Computed values

ordered Ni3Si3.5Ge0.5 (space group Pm)
functional: DFT (r2SCAN)
electronic density of states near the Fermi level (within about 0.4 eV): 0.308 states/eV per atom
energy of mixing ΔE_mix (reference states: Ni3Si4 and Ni3Ge4, both in space group R-3m): 19.38 meV/atom

zircon gadolinium orthovanadate
functional: DFT (PBEsol)
lattice parameter a: 7.190 Å
unit cell dimension c: 6.300 Å
observed: a = 7.19, c = 6.33 Å (diffraction)